We ran HSE06 on Y3RhSi3 in Pnma and found that its calculated band gap is 0.00 eV.

When Li3Y2MnS6 in P-1 is calculated with HSE06, the calculated band gap is 0.96 eV.

When K2NaCdCl5 in Cmc21 is calculated with HSE06, the calculated band gap is 5.09 eV.

We ran HSE06 on Pr2O3 in Ia-3 (remark: 4f levels left out) and found that its calculated band gap is 5.03 eV. Measurements on Pr2O3 (P-3m1) find a band gap of 3.9 eV (single crystal, optical absorption edge).

When Sr2Pt4CuSb3 in P-4m2 is calculated with r2SCAN, the calculated band gap is 0.00 eV.

We ran r2SCAN on V5Fe2 in C2/m and found that its calculated band gap is 0.00 eV.

We ran HSE06 on C4H9Br3FMnN in P2_1 and found that its calculated band gap is 5.05 eV.

When CaHfSb2 in R-3m is calculated with r²SCAN+rVV10, the calculated band gap is 0.00 eV.

When RbGdW2O8 in C2/c is calculated with HSE06, the calculated band gap is 5.20 eV.

We ran GW (G0W0@r²SCAN) on scheelite-type strontium chromate(VI) and found that its calculated band gap is 4.76 eV. Experimentally, SrCrO4 (P21/c) has a band gap of 2.44 eV.

We ran HSE06 on PbICl in Pnma and found that its calculated band gap is 3.54 eV.

When NaLi2USe4 in I4/mmm is calculated with r2SCAN, the calculated band gap is 0.77 eV.

We ran HSE06 on Zr2AtBr5 in Amm2 and found that its calculated band gap is 0.81 eV.

When Na2LiSbCl6 in R3 is calculated with HSE06, the calculated band gap is 4.29 eV.

When WMn2P12 in C2/c is calculated with r2SCAN, the calculated band gap is 0.12 eV.

When CaZr(PO4)2 in C2/m is calculated with r2SCAN, the calculated band gap is 4.32 eV.